Computed values

SnPbSi4Ge6 (space group Pm), -4.5% biaxial strain in the (010) plane by GGA-PBE => computed band gap Eg 0.0 eV
3C-SiC (space group F-43m), +1% biaxial strain in the (001) plane by GGA-PBE => computed band gap Eg 1.2 eV [measured: unstrained SiC (F-43m): band gap 2.3 eV]